crystal & symmetry & system & functional & result & lab value \\
\hline
MgZnS2 & I-42d & - & DFT (r2SCAN) & B0 68 GPa & - \\
TaNiAl & F-43m & neutral Al vacancy, Al-rich & DFT (r2SCAN) & energy of formation 4.78 eV & - \\
Na2AgSb & Cmcm & interstitial H & the study of a defect (r²SCAN, against HSE06's band edges) & E_f(defect) at EF = (EV + EC)/2 for the most favorable chemical potentials 1.44 eV & - \\
SrCuN & P4/mmm & - & r²SCAN+rVV10 & volume 17.5 Å³ per atom & SrCuN (Pnma): volume = 17.92 Å³/atom (diffraction) \\